* ordered W0.8Mo0.2(010) surface (space group Fmmm, #69), 9.0 Å slab: DFT (r2SCAN) electron work function 4.85 eV
* InScGaAlO6 (space group Cm): DFT-PBE average electron effective mass 0.34 m_e
* TaNbSe2Te2, two-dimensional structure: DFT-PBE (remark: doubtful) electron work function 5.09 eV
* FeCoNi (space group Imm2), (010) surface, 5.2 Å film: EAM (force field) surface energy γ 1.84 J m⁻²
* Bi2O2Te (bismuth oxytelluride) (space group I4/mmm, #139), (101) surface, 11.5 Å slab: PBE+D3(BJ) E_vac − E_CBM 3.39 eV
* MnNi4(110) surface (space group I4/mmm, #139), 5.1 Å slab: DFT-PBEsol (remark: doubtful) electron work function 5.04 eV
* SnPbGe2Se4 (space group Pm, #6): DFT (LDA) (remark: doubtful: the gap is so narrow that the bands may be inverted) average electron effective mass 0.21 m_e
* NbMoN2 (space group P-6m2), (11-20) surface, 7.2 Å film: DFT-PBE electron work function 3.85 eV
* CrSi2-type tantalum digermanide: SCAN (remark: doubtful: it includes the strain energy of another functional's geometry) enthalpy of formation -0.24 eV per atom
* FeNiB2 (space group Pmn21), (010) surface, 5.1 Å film: DFT (r2SCAN) electronic DOS in a window of about ±0.2 eV centered on the Fermi energy 0.724 states/eV per atom
* PbSnO2 (space group P4/nmm, #129), two-dimensional structure, 3 ML: DFT (LDA) calculated band gap Eg 0.96 eV
* MoSeTe (space group P63mc, #186): rev-vdW-DF2 volume per atom 22.9 Å³/atom
* Mo2N (space group R-3m), (10-11) surface, 12.2 Å film: DFT-PBE electronic DOS in a window of about ±0.2 eV centered on the Fermi energy 0.612 states/eV per atom
* WMoS2Se2 (space group Cm), sheet, 3 layers: HSE06@PBE calculated lowest direct band-gap energy E_dir 0.983 eV [expt.: WMoS2Se2 (alloy, P63/mmc): optical gap = 1.74 eV (nanostructure, UV-Vis absorbance)]
* FeCoSi2 (space group P21, #4): DFT (r2SCAN) highest spin moment of any atom 0.789 Bohr magnetons
* rutile-type tungsten dioxide(100) surface, 10.0 Å slab: DFT-PBE surface energy γ 1.49 J m⁻²
* Fe, (0001) film, about 10 Å thick, with Co for the outermost Fe: DFT-PBE (remark: doubtful) magnetic moment per atom 0.73 Bohr magnetons per atom
* Au (gold), (311) thin film, approximately 9 Å thick: rev-vdW-DF2 electronic DOS in a window of about ±0.2 eV centered on the Fermi energy 0.323 states/eV per atom
* InGa4P5 (space group Cm), neutral P vacancy (site 4 of 5), 30-atom cell: DFT-PBEsol avg. 1NN radial relaxation around the defect (+ outward, − inward) -0.207 Å, maximum host-atom displacement Δr_max 0.328 Å
* CsCl-type HfCo(110) surface, 6.6 Å slab: DFT-PBEsol surface energy γ 1.89 J m⁻²
* Ru4Co2CuNiAl4 (space group C2/m, #12): LAK (remark: doubtful: it includes the strain energy of another functional's geometry) enthalpy of formation -0.34 eV per atom
* AgAl3 (space group C2/m), (010) surface, 7.4 Å film: SevenNet-0 (machine-learned potential) surface energy γ 0.64 J m⁻²
* hexagonal-diamond Ge (space group P63/mmc), (10-10) surface, 13.9 Å film, hydrogen-capped: hybrid DFT (HSE06) calculated band gap Eg 1.15 eV
* Sn3Si3Ge2 (space group Cm): SCAN electronic DOS in a window of about ±0.4 eV centered on the Fermi energy 0.137 states/eV per atom, mixing enthalpy with respect to Cm Sn3Ge5 and Cm Sn3Si5 18.08 meV per atom
* GeBi2Se4 (space group R3m, #160): rev-vdW-DF2 average electron effective mass 0.31 m_e
* TiMo2(001) surface (space group Fmmm, #69), 13.1 Å slab: DFT (LDA) electronic DOS in a window of about ±0.2 eV centered on the Fermi energy 1.031 states/eV per atom
* Cu2O (space group Cmme), N substituting for O, under +2.4% of biaxial strain in the (110) plane, 12.5% N: DFT-PBE calculated maximum gap around the Fermi energy 0.380 eV, calculated energy of the lowest unoccupied state relative to the highest occupied state 0.000 eV [expt.: undoped Cu2O (Pn-3m): band gap = 2.16 eV]
* Cu2InAlO4 (space group P-3m1), (11-20) surface, 7.7 Å film: PBEsol+U E_vac − E_CBM 4.24 eV
* Sb8Se3S9 (space group Pm): PBE+D3(BJ) average electron effective mass 0.42 m_e
* K4ZnAs2 (space group R-3m, #166), gold atom occupying a zinc lattice site (AuZn), substituted fraction x = 1/4: DFT-PBEsol calculated maximum gap around the Fermi energy 0.607 eV, calculated energy of the lowest unoccupied state relative to the highest occupied state 0.000 eV
* In4P2AsBi (space group P1, #1): PET-OMat-S (machine-learned potential) volume per atom 30.4 Å³/atom
* marcasite iron ditelluride(001) surface, 3.8 Å slab: DFT (r2SCAN) (remark: doubtful) electronic DOS in a window of about ±0.2 eV centered on the Fermi energy 0.794 states/eV per atom